r2SCAN run on La4GeAsSe2 (#65) finished: density = 6.081 g/cc, mean NN distance = 3.071 Å
EAM (force field) run on FeCoPdNi intermetallic (#10) finished: bulk modulus = 156 GPa
PBEsol run on RbHg2GaTe4 (rubidium mercury gallium telluride) (#23), lattice fixed to that of RbHg2InTe4 finished: electron band mass = 0.20 m0
HSE06+D3 run on C10H6Te2 (#2) finished: theoretical Eg (direct) = 2.908 eV, harmonic mean of the directional hole effective masses = 2.233 m0
PBEsol run on Fe2Co3Pt2Ni intermetallic (#119) finished: theoretical energy gap = 0.00 eV
SCAN run on PtSn3S7Te (#160), uniaxially strained by +3% along [0001], zero transverse strain finished: electron band mass = 0.58 m0
PET-OMat-S (machine-learned potential) run on Sn5Pb4Si3 (P3m1), -1.5% biaxial strain in the (11-20) plane finished: volume = 33.8 A^3/atom
SCAN+rVV10 run on CH7N7O4 (Pc) finished: volume = 8.6 A^3/atom [measured: volume 9.59 Å³/atom (293 K, diffraction)]
r2SCAN run on tin monoxide (SnO) (#31), under +1.8% shear between [001] and [010] finished: harmonic mean of the directional hole effective masses = 0.718 m0
MACE-MPA-0 (machine-learned potential) run on ordered RbSbTe0.5Se1.5 (#1) finished: modulus of rigidity (Hill average) = 5.32 GPa, VRH Young's modulus = 13.84 GPa, isotropic Poisson ratio (VRH) = 0.301, polycrystalline longitudinal sound velocity = 2.152 km s⁻¹, polycrystalline shear wave velocity = 1.149 km s⁻¹, Debye temperature from elastic wave velocities = 111.6 K
OFR2 run on FePd6Pt intermetallic (#123) finished: electronic DOS in a window of about ±0.2 eV centered on the Fermi energy = 1.133 states/eV per atom, spin polarization P close to the Fermi level = -22.30 %, maximum local spin moment = 3.328 μB
r2SCAN-L run on bismuth oxytelluride (Bi2O2Te) (#139), under +3% shear between [100] and [001] (remark: doubtful: the gap is so narrow that the bands may be crossed or inverted) finished: theoretical Eg (direct) = 1.236 eV
vdW-DF-C09 run on TiCa2O3F2 (#129) (remark: doubtful: it includes the strain energy of another functional's geometry) finished: formation energy from the elements = -3.71 eV atom⁻¹
GAM run on Cr2VNb2N5 (chromium vanadium niobium nitride) (#1), P1 configuration (remark: doubtful: it includes the strain energy of another functional's geometry) finished: formation energy from the elements = -0.14 eV atom⁻¹
PBEsol run on zinc pyroarsenate (Zn2As2O7) (#2) finished: harmonic mean of the directional hole effective masses = 2.426 m0, modulus of rigidity (Hill average) = 33.50 GPa, VRH Young's modulus = 91.60 GPa, median optical transition energy E_med = 8.498 eV, isotropic Poisson ratio (VRH) = 0.367
MACE-MPA-0 (machine-learned potential) run on Mg3La3NiPd2 intermetallic (#189), (10-10) plane strained biaxially by -1% finished: E(ε) − E(0) = 1.267 meV/atom, average in-plane stress (tensile positive) = -0.846 GPa
HSE06 run on Sc2SbPO6 (#160) finished: formation energy from the elements = -2.60 eV atom⁻¹
PBEsol+DMFT run on ReWMoNbSe8 (#25), +1.5% equibiaxial strain in (010), other strain components zero finished: largest paramagnetic-state d-shell local moment at long times = 0.164 μB, largest instantaneous d-shell magnetic moment = 1.771 μB, m*/m_band = 1.054
HSE06 run on ordered Cs2AuP0.5Sb0.5 (#38) finished: Debye temperature from elastic wave velocities = 85.43 K
PBEsol run on Fe3RhSi4 (R3) finished: stiffness matrix element C13 = 145.3 GPa, stiffness matrix element C33 = 407.8 GPa, stiffness matrix element C44 = 108.9 GPa, maximum local spin moment = 0.465 μB, isotropic Poisson ratio (VRH) = 0.284, polycrystalline longitudinal sound velocity = 7.311 km s⁻¹
PET-OMat-S (machine-learned potential) run on InAl2NSb2 (Cm) finished: formation energy from the elements = -0.23 eV atom⁻¹
rev-vdW-DF2 run on Ge2MnTe4 (R-3m), +1.5% biaxial strain in the (0001) plane finished: volume = 27.5 A^3/atom
r2SCAN run on Au3BiS4 (C2/m) finished: d_avg (S site to first-shell neighbours) = 2.667 Å
PET-OMAD-S (machine-learned potential) run on NbPtAl intermetallic (#189) finished: bulk modulus = 187 GPa
PET-OMAD-S (machine-learned potential) run on Al3Zn4Rh4Ir4Ge (#111) finished: stiffness matrix element C44 = 112.5 GPa, isotropic Poisson ratio (VRH) = 0.298, polycrystalline longitudinal sound velocity = 5.203 km s⁻¹, polycrystalline shear wave velocity = 2.790 km s⁻¹, Debye temperature from elastic wave velocities = 392.0 K
rev-vdW-DF2 run on Ge5Se6 (#166) finished: formation energy from the elements = -0.23 eV atom⁻¹
HSE06 run on Fe2CrCSn (P4/mmm), -1% biaxial strain in the (001) plane finished: electronic DOS in a window of about ±0.2 eV centered on the Fermi energy = 0.268 states/eV per atom, spin polarization P close to the Fermi level = 15.24 %, maximum local spin moment = 2.295 μB
r2SCAN run on Fe2Pt intermetallic (#164), 20 GPa finished: magnetic moment = 2.14 μ_B/atom
LDA run on niobium disulfide (NbS2) (#205) finished: electronic DOS in a window of about ±0.4 eV centered on the Fermi energy = 1.011 states/eV per atom
r2SCAN run on CsCa2BiO5 (cesium calcium bismuth oxide) (#71) (remark: doubtful: two programs disagree under PBEsol) finished: harmonic mean of the directional hole effective masses = 1.849 m0
WC run on wurtzite magnesium selenide, uniaxially strained by -2.25% along [11-20], zero transverse strain finished: electron band mass = 0.19 m0
PET-OMAD-S (machine-learned potential) run on BeHg5Se5Te (#25) finished: formation energy from the elements = -0.23 eV atom⁻¹